First-principles data

Crystal	Space group	Case	Functional	Average volume per atom [A^3/atom]	experimental value
orthorhombic Pb<sub>6</sub>SSe<sub>3</sub>Te<sub>2</sub>	Pmm2, No. 25	-	SOGGA	29.1	-
rhombohedral NaAlPb<sub>2</sub>O<sub>6</sub>	R3, No. 146	-	r²SCAN+rVV10	12.0	-
rhombohedral Li<sub>4</sub>CaBi<sub>2</sub>	R-3m, No. 166	-	DFT (PBEsol)	22.5	-
orthorhombic BeZn<sub>3</sub>S<sub>2</sub>Se<sub>2</sub>	Cmm2, No. 35	-	r2SCAN meta-GGA	19.7	-
rhombohedral ordered Sn<sub>0.25</sub>Si<sub>0.75</sub>	R3m, No. 160	-0.8% isotropic strain within the (0001) plane	SevenNet-l3i5 (machine-learned potential)	23.7	-
Tl3NbSe4	I-43m	-	r2SCAN meta-GGA	31.5	-
AuCd-type MoIr	-	-1% isotropic strain within the (001) plane	DFT (PBEsol)	14.3	unstrained MoIr (Pmma): volume 14.64 Å³/atom (diffraction)
tetragonal Ta<sub>2</sub>Ni<sub>4</sub>Al<sub>5</sub>Ge	I4/mmm, No. 139	-	r2SCAN meta-GGA	13.4	-
monoclinic CuAl<sub>2</sub>Se<sub>3</sub>I	Cm, No. 8	-	r2SCAN meta-GGA	25.4	-
monoclinic Mg<sub>4</sub>SSe<sub>2</sub>Te	C2/m, No. 12	-	HSE06 hybrid DFT	21.1	-
SrZn2GaSi	I4mm	-	HSE12s	20.0	-
orthorhombic GaO	Immm, No. 71	under 8 GPa	DFT (PBEsol)	12.5	-
hexagonal PtIr<sub>2</sub>Cu<sub>3</sub>	P-6m2, No. 187	-	MACE-MPA-0 (machine-learned potential)	13.5	-
PbCdSSe	R3m	-	DFT-LDA	23.0	-
tetragonal CsAuC<sub>2</sub>	P4/mmm, No. 123	-	DFT (PBEsol)	28.9	-
3R-GaSe	-	-	DFT-LDA	23.8	GaSe (P63/mmc): volume 24.24 Å³/atom (diffraction)
rhombohedral CaCd<sub>2</sub>ZnSe<sub>4</sub>	R3m, No. 160	-	MACE-MPA-0 (machine-learned potential)	30.1	-
orthorhombic Cs<sub>2</sub>Y<sub>2</sub>CaMgSe<sub>6</sub>	Amm2, No. 38	-	r2SCAN meta-GGA	33.4	-
hexagonal HfCoP	P-6m2, No. 187	-	HSE06 hybrid DFT	14.1	-
tetragonal CuRh<sub>3</sub>	I4/mmm, No. 139	-	DFT-LDA	12.8	-
B1 InP	-	-	GFN1-xTB (tight binding)	20.1	InP (F-43m): volume 25.03 Å³/atom (diffraction)
hexagonal MgSn<sub>5</sub>	P-62m, No. 189	-	HSE06 hybrid DFT	25.9	-
trigonal Ta<sub>3</sub>NbMo<sub>2</sub>C<sub>6</sub>	P3m1, No. 156	-	HISS	10.6	-
monoclinic WMo<sub>2</sub>STe<sub>3</sub>Se<sub>2</sub>	Cm, No. 8	+3% isotropic strain within the (001) plane	rVV10	24.8	-
tetragonal RaAuOF	P4/nmm, No. 129	-	DFT (PBEsol)	17.8	-
cubic Cd<sub>2</sub>Y	Fd-3m, No. 227	-	DFT (PBEsol)	23.0	Cd2Y (P-3m1): volume 24.09 Å³/atom (diffraction)
rhombohedral HfInSeS	R3m, No. 160	-	r²SCAN+SOC	25.0	-
orthorhombic SrCa<sub>2</sub>Se<sub>3</sub>	Immm, No. 71	-	MACE-MPA-0 (machine-learned potential)	28.2	-
tetragonal Hf<sub>2</sub>Ge	I4/mcm, No. 140	-2% isotropic strain within the (001) plane	r2SCAN meta-GGA	18.6	-
MnZnS2	P-4m2	-	rVV10	20.2	-
tetragonal Ir<sub>2</sub>CdAl	P4/mmm, No. 123	-	HSE03	14.9	-
triclinic BaSbO<sub>3</sub>	P-1, No. 2	-	DFT (PBEsol)	15.1	-